LaFClI in R3m was studied in PET-MAD-S 1.6+D3(BJ) (machine-learned potential) (remark: without LO-TO splitting), where its highest zone-center phonon equals 298 cm-1.

ScAl3N4 in Amm2 (biaxial ε_∥ = +1%, (010) plane) was studied in r²SCAN (remark: without LO-TO splitting), where its highest zone-center phonon equals 734 cm-1.

GaInS2 in R-3m was studied in HSE06 (remark: without LO-TO splitting), where its highest zone-center phonon equals 305 cm-1.

Within r2SCAN+D3(BJ), LaSc2H3At6 in Cm (in the unit cell of LaSc2F3At6) (remark: without LO-TO splitting) is found to have a highest zone-center phonon of 878 cm-1.

Within SevenNet-0 (machine-learned potential), YIn2ScO6 in P1 (remark: without LO-TO splitting) is found to have a highest zone-center phonon of 615 cm-1.

Al4GaNAs4 in I-4 was studied in PBEsol (remark: without LO-TO splitting), where its highest zone-center phonon equals 574 cm-1.

Within r²SCAN, iron monophosphide (FeP) in Cmcm (remark: without LO-TO splitting) is found to have a highest zone-center phonon of 348 cm-1.

2H-niobium disulfide was studied in GFN1-xTB (tight binding) (remark: doubtful: it relaxed to a cell whose proportions differ from the given one's by over 8%; without LO-TO splitting), where its highest zone-center phonon equals 352 cm-1. In experiments on NbS2 (3-layer polytype, R3m), the highest zone-centre phonon is 450 cm⁻¹ (Raman spectroscopy).

Within PBEsol, Rb2CdI3Cl in Immm (in the unit cell of Rb2MgI3Cl) (remark: without LO-TO splitting) is found to have a highest zone-center phonon of 311 cm-1.

cobalt phosphoselenide (CoPSe) in Pmn21 was studied in PBEsol (remark: without LO-TO splitting), where its highest zone-center phonon equals 420 cm-1.

Within r²SCAN, AuRhO2 in P63/mmc (remark: without LO-TO splitting) is found to have a highest zone-center phonon of 645 cm-1.

Within r2SCAN+D3(BJ), ZrSn2S4Se2 in P3m1 (remark: without LO-TO splitting) is found to have a highest zone-center phonon of 349 cm-1.

Within HSE06, GaBNP in P3m1 (remark: without LO-TO splitting) is found to have a highest zone-center phonon of 1088 cm-1.

Within HSE06+D3(BJ), Ag2ZrCl6 in R-3 (biaxial ε_∥ = +1%, (0001) plane) (remark: without LO-TO splitting) is found to have a highest zone-center phonon of 332 cm-1.

Sr3CaLi2 in P4/mmm was studied in PBEsol (remark: without LO-TO splitting), where its highest zone-center phonon equals 230 cm-1.

Within CHGNet 0.3.0 (machine-learned potential), Heusler ScCu2In in Fm-3m (-1% biaxial strain in the (001) plane) (remark: without LO-TO splitting) is found to have a highest zone-center phonon of 157 cm-1.